DFT results

* Co3AgCu2 in P3m1: mBEEF magnetic moment 0.89 μB/atom
* YBrClI in P-1, -0.5% uniaxial strain along [010]: MACE-MPA-0+D3(BJ) (machine-learned potential) volume per atom 30.6 Å³ per atom
* Y2Au3Si in No. 25, (100) plane strained biaxially by +1%: r²SCAN theoretical energy gap 0.00 eV
* Pt5Ge in No. 65: GGA-PBEsol electronic DOS in a window of about ±0.2 eV centered on the Fermi energy 0.898 states/eV per atom
* Sc4P2SbAsO16 in Immm, +2.4% uniaxial strain along [010]: SevenNet-l3i5 (machine-learned potential) elastic strain energy 5.754 meV per atom, σ (uniaxial, tension positive) 6.871 GPa
* ScSbS in No. 129, uniaxial strain ε = +4.5% along [001]: GGA-PBEsol electronic DOS in a window of about ±0.2 eV centered on the Fermi energy 0.135 states/eV per atom, elastic strain energy 16.26 meV per atom, σ (uniaxial, tension positive) 5.192 GPa
* Ge2H8N2 in No. 14: DD-RSH-CAM theoretical energy gap 5.89 eV
* C12F8N4S2 in No. 12, under an applied pressure of 1.5 GPa: MACE-MPA-0+D3(BJ) (machine-learned potential) volume per atom 13.3 Å³ per atom
* Rb2Na3Br5 in No. 12, under uniaxial strain of +1% in the [001] direction, other dimensions fixed: r²SCAN (remark: doubtful: differences from other cells or methods may come from unequal k-meshes, smearings or other settings) electron effective mass m* 0.37 m_0
* Ti2PtAl3 in No. 166: HSE electronic DOS in a window of about ±0.2 eV centered on the Fermi energy 0.539 states/eV per atom
* ZrSnSe4 in No. 44: r2SCAN+rVV10 a-axis lattice constant 3.804 Å, lattice parameter b 5.617 Å, lattice constant c 14.91 Å, calculated density 5.480 g/cm^3, mean nearest-neighbor separation 2.594 Å
* MgSnCl6 in No. 148: LDA theoretical minimum direct band gap 2.206 eV
* WTiSiC3 in No. 156: GGA-PBEsol formation energy from the elements 0.14 eV/atom
* TaNi3 in Pmmn, +2% uniaxial strain along [100]: WC electronic DOS in a window of about ±0.2 eV centered on the Fermi energy 0.622 states/eV per atom
* Mg3Y3RhAgCu in P-6: PET-MAD-S 1.6 (machine-learned potential) elastic stiffness coefficient c44 37.47 GPa, νH 0.323, longitudinal sound speed in the polycrystalline material 4.146 km s⁻¹, polycrystalline shear wave velocity 2.119 km s⁻¹, elastic Debye temperature θD 252.0 K
* Zr3Sc3Rh4In6 in No. 38, under an applied pressure of 16 GPa: GGA-PBEsol theoretical energy gap 0.00 eV
* tetragonal CaTiO3 perovskite, (001) plane strained biaxially by -3%: PET-OMat-S (machine-learned potential) volume per atom 11.0 Å³ per atom [experimental value: unstrained CaTiO3 (I4/mcm): volume = 11.76 Å³/atom (298 K, diffraction)]
* Sc2CS in R-3m: LAK (remark: doubtful: so small a gap may close between the k-points) theoretical energy gap 0.08 eV
* TiCo4Pt in No. 216: EAM (force field) longitudinal sound speed in the polycrystalline material 5.378 km s⁻¹, polycrystalline shear wave velocity 2.662 km s⁻¹, elastic Debye temperature θD 382.5 K
* Xe in No. 225: r2SCAN+D3(BJ)-ATM+SOC theoretical energy gap 6.51 eV [experimental value: Xe (solid, Fm-3m): band gap = 9.3 eV (55 K)]
* CuBiO2 in No. 11: PBEsol+U+D3 mh* (harmonic average over directions) 1.272 m_0
* PdAl2 in No. 225, (110) plane strained biaxially by -1.5%: r²SCAN calculated density 5.256 g/cm^3, mean nearest-neighbor separation 2.533 Å, shortest Pd–X distance (X in the first shell) 2.533 Å, longest Pd–X distance (X = first-shell neighbor) 2.556 Å, ε⊥ (normal to the (110) plane) 1.596 %
* Hf3S5Te in No. 156, biaxially strained by +3.6% in the (0001) plane, cell otherwise fixed: HSE06+D3(BJ) theoretical minimum direct band gap 0.777 eV
* Rb2PbTe2 in No. 72: HSE12 theoretical minimum direct band gap 2.155 eV
* CaBiPO6 in No. 149: GGA-PBEsol volume per atom 12.4 Å³ per atom
* YFe2Ge2 in No. 139, (001) plane strained biaxially by +1.5%: GGA-PBEsol (remark: doubtful) lattice constant c 9.709 Å [experimental value: unstrained YFe2Ge2 (I4/mmm): a = 3.966, c = 10.43 Å (polycrystal, powder X-ray diffraction)]
* AlYAg2 in Fm-3m: GGA-PBEsol electronic DOS in a window of about ±0.2 eV centered on the Fermi energy 0.369 states/eV per atom, Fermi-surface average of vF 6.860 10⁵ m/s, shear modulus (VRH average) 20.80 GPa, modulus of elasticity (Hill average) 58.17 GPa, elastic stiffness coefficient c11 115.0 GPa, elastic stiffness coefficient c12 85.00 GPa
* Ba4ZrTaRu2O12 in No. 166: HSE magnetic moment 0.15 μB/atom
* YPd5Al4 in No. 123, at the lattice parameters of ScPd5Al4: GGA-PBEsol bulk modulus 176 GPa
* TaPd in No. 129, under uniaxial strain of +2% in the [100] direction, other dimensions fixed: GGA-PBEsol electronic DOS in a window of about ±0.2 eV centered on the Fermi energy 0.566 states/eV per atom, Fermi-surface average of vF 4.362 10⁵ m/s, elastic strain energy 5.598 meV per atom, σ (uniaxial, tension positive) 5.436 GPa
* PdIrNi2Ge2 in P-6m2: rVV10 formation energy from the elements -0.10 eV/atom
* Ti2RuNiBi2 in No. 122: HSE theoretical energy gap 0.67 eV